Task: estimate the r2SCAN meta-GGA result for scheelite-type calcium molybdenum oxide in I41/a (spin-restricted).
Answer: calculated E_gap 3.81 eV
Experimentally, CaMoO4 (I41/a) has a band gap of 4.76 eV (single crystal, optical absorption edge).

Task: estimate the HSE06 hybrid DFT result for K3TaSe4 in I-43m.
Answer: calculated E_gap 2.81 eV

Q: What does HSE06 hybrid DFT give for TlAgPbAs2S5 in P-1?
A: The calculated E_gap is 2.12 eV.

Task: estimate the HSE06 hybrid DFT result for RaSr(O2)2 in C2/m.
Answer: calculated E_gap 4.52 eV

Q: What does r2SCAN0 give for orthorhombic strontium tin oxide in Pnma?
A: The calculated E_gap is 5.01 eV.
In experiments on it, the band gap is 3.88 eV (powder, optical absorption edge).

Q: What does r2SCAN+U give for In3VO6 in Ia-3?
A: The calculated E_gap is 1.20 eV.

Q: What does r2SCAN+rVV10 give for Gd2TiO5 in Pnma?
A: The calculated E_gap is 3.76 eV.

Task: estimate the r2SCAN meta-GGA result for RuSbS in P21/c.
Answer: calculated E_gap 1.05 eV

Task: estimate the GW (G0W0 from r2SCAN) result for rhombohedral Bi2Te3 in R-3m (start: r²SCAN).
Answer: calculated E_gap 0.73 eV
In the lab, it shows a band gap of 0.13 eV (298 K).

Task: estimate the HSE06 hybrid DFT result for β-magnesium molybdate.
Answer: calculated E_gap 5.18 eV
Measurements on it find an optical gap of 4.97 eV (the energy at which the edge's Urbach tails converge, from 100 to 500 K, by optical absorption, on a single crystal).

Task: estimate the GW (G0W0 from HSE06) result for CdIn2SnAs4 in I-42m (start: HSE06).
Answer: calculated E_gap 0.60 eV

Task: estimate the HSE06 hybrid DFT result for CdSe2O5 in C2/c.
Answer: calculated E_gap 4.60 eV

Task: estimate the DD-r2SCANH with spin-orbit coupling result for CuTa3O8 in P21/c.
Answer: calculated E_gap 2.18 eV

Task: estimate the r2SCAN meta-GGA result for 4H-zinc(II) sulfide.
Answer: calculated E_gap 2.74 eV
Experiment gives it a band gap of 3.85 eV (4H).

Task: estimate the r2SCANh result for MgHgZn2S4 in I-42m.
Answer: calculated E_gap 2.69 eV

Task: estimate the HSE06 hybrid DFT result for InAsTe3 in P21/m.
Answer: calculated E_gap 0.00 eV